Calculated properties

OFR2 run on CaLa2RhO6 in R-3, -2.25% biaxial strain in the (0001) plane finished: magnetic moment = 0.1 μB per atom
HSE run on tetragonal FrMnBi in P4/nmm finished: magnetic moment = 0.0 μB per atom
MVS run on hexagonal LaCmBr3Cl3 in P-6 finished: magnetic moment = 0.9 μB per atom
r²SCAN run on Co12Ag3Pd in P-6m2 finished: magnetic moment = 1.4 μB per atom
GGA-PBEsol run on orthorhombic Fe4Co4PtNi in Amm2, -4.5% uniaxial strain along [001] finished: magnetic moment = 1.7 μB per atom
GGA-PBEsol run on hexagonal Mn6NiBi2 in P-62m, -3% biaxial strain in the (10-10) plane finished: magnetic moment = 0.0 μB per atom
r²SCAN run on monoclinic IrCo2Ni8 in C2/m, -2% uniaxial strain along [010] finished: magnetic moment = 0.9 μB per atom
GGA-PBEsol run on hexagonal W2Ir3Co3 in P-6m2, +1.5% biaxial strain in the (11-20) plane finished: magnetic moment = 0.2 μB per atom
MS2 run on trigonal Fe2Pt7 in P-31m, +0.5% uniaxial strain along [0001] finished: magnetic moment = 1.0 μB per atom
DFT-LDA run on orthorhombic Rh2Ni3 in Immm (remark: doubtful) finished: magnetic moment = 0.0 μB per atom
r²SCAN run on Cr2HgN in Pmmn, on the lattice of Cr2AuN finished: magnetic moment = 1.1 μB per atom
DFT-LDA run on tetragonal MgTaCo4Ga2 in P4/mmm, +2.25% uniaxial strain along [110] finished: magnetic moment = 0.0 μB per atom
DFT-LDA run on tetragonal VFe3 in I4/mmm, on the lattice of VPt3 (remark: doubtful) finished: magnetic moment = 1.4 μB per atom
SCAN run on trigonal Zr2TiVS8 in P-3m1, at 4 GPa finished: magnetic moment = 0.1 μB per atom
optB88-vdW run on trigonal Mn3Fe2Pt in P3m1 (remark: not the ground state) finished: magnetic moment = 2.6 μB per atom
DFT-LDA run on monoclinic Co4Pd3Pt2 in C2/m finished: magnetic moment = 1.0 μB per atom
r²SCAN run on monoclinic La2NiPtO6 in C2/m, spins up-up-down finished: magnetic moment = 0.1 μB per atom
WC run on U2NiZnSn2 in P-6m2 finished: magnetic moment = 0.8 μB per atom
GGA-PBEsol run on tetragonal FePt6Ni in P4/mmm, +2% biaxial strain in the (001) plane finished: magnetic moment = 0.6 μB per atom
r²SCAN run on tetragonal CaCoNiPb2 in P4_2/mmc finished: magnetic moment = 0.3 μB per atom
LDA+U run on EuCo4P3 in P4/mmm finished: magnetic moment = 0.9 μB per atom
HSEsol run on L21 Co2FeGa finished: magnetic moment = 1.4 μB per atom; vs observed: net moment 1.26 μB/atom
r²SCAN run on Co4RuNi in P-6m2 finished: magnetic moment = 1.3 μB per atom
GGA-PBEsol run on PuTl3 in Pm-3m, +4.5% biaxial strain in the (111) plane, other dimensions held finished: magnetic moment = 0.0 μB per atom
WC run on trigonal Fe3Co2Pt in P-3m1, on the lattice of Fe3Co2Ni finished: magnetic moment = 2.0 μB per atom
r²SCAN run on monoclinic MnAu8Cu2 in C2/m, +0.75% biaxial strain in the (100) plane finished: magnetic moment = 0.4 μB per atom
GGA-PBEsol run on cubic Sr2YFeO6 in Fm-3m finished: magnetic moment = 0.3 μB per atom
GGA-PBEsol run on Fe5Ir in Amm2, +0.75% shear strain between [100] and [001] (remark: doubtful) finished: magnetic moment = 0.0 μB per atom
HSE run on rhombohedral Sr2La2NiW2O12 in R-3m, at 20 GPa finished: magnetic moment = 0.1 μB per atom; vs observed: Sr2La2NiW2O12 (R-3) at ambient pressure: saturation moment per atom 0.1016 μB (powder, 2 K, SQUID saturation magnetization)
v2-sregTM run on hexagonal VSe in P6_3/mmc, +2.4% biaxial strain in the (10-10) plane, other dimensions held (remark: not the ground state) finished: magnetic moment = 1.5 μB per atom
r²SCAN run on hexagonal YCo3Ni2 in P6/mmm, spins parallel finished: magnetic moment = 1.0 μB per atom
LAK run on rhombohedral CoNi in R-3m finished: magnetic moment = 1.3 μB per atom; vs observed: Co0.5Ni0.5 (alloy, Fm-3m): saturation moment per atom 1.14 μB